Task: estimate the PBEsol result for ordered InAs$_{0.75}$P$_{0.25}$ in P$\bar{4}$3m, cubic.
Answer: average volume per atom 28 Å3/atom

Task: estimate the SevenNet-0 (machine-learned potential) result for HfO$_6$TiZr in P3m1, trigonal.
Answer: E$_f$ -3.2 eV/atom

Q: What does HSE06@PBE give for RbZn2BO3Cl2 in R32?
A: The calculated band gap is 5.7 eV.
Measurements on it find an optical gap of 6.25 eV (UV absorption edge).

Q: What does MACE-MPA-0 (machine-learned potential) give for Mn2ZnHgSb4 in P-3m1 (remark: not the ground state)?
A: The average volume per atom is 23 Å3/atom.